Calculated properties

DFT-PBE predicts that NiPtPd₂Fe₄ in C2/m has a density of states within about 0.2 eV of the Fermi energy of 0.655 states/eV per atom, a DOS spin polarization near EF of -54.31 % and a highest spin magnetic moment among all atomic sites of 2.866 μB. DFT-PBE predicts that fcc metallic silver has a density of states within about 0.2 eV of the Fermi energy of 0.270 states/eV per atom, a ⟨vF⟩ of 14.20 10⁵ m/s, a polycrystalline shear modulus in the Voigt-Reuss-Hill approximation of 25.71 GPa, a Hill-averaged Young's modulus of 70.21 GPa, an elastic tensor component C11 of 101.0 GPa and an elastic tensor component C12 of 79.91 GPa. As measured, Ag (Fm-3m) has a shear modulus of 30.3 GPa (fcc), a Young's modulus of 82.7 GPa (isotropic), a C11 of 124 GPa (single crystal, 300 K) and a C12 of 93 GPa (cubic, single crystal, 298 K, adiabatic). DFT-PBE gives AlNb₂C MAX phase (+1.5% isotropic strain within the (0001) plane) a density of states within about 0.2 eV of the Fermi energy of 0.419 states/eV per atom, a strain energy of 6.211 meV/atom and an average in-plane stress (tensile positive) of 4.370 GPa. DFT-PBEsol predicts that δ1-molybdenum mononitride has a density of states within about 0.2 eV of the Fermi energy of 0.529 states/eV per atom and a ⟨vF⟩ of 6.441 10⁵ m/s.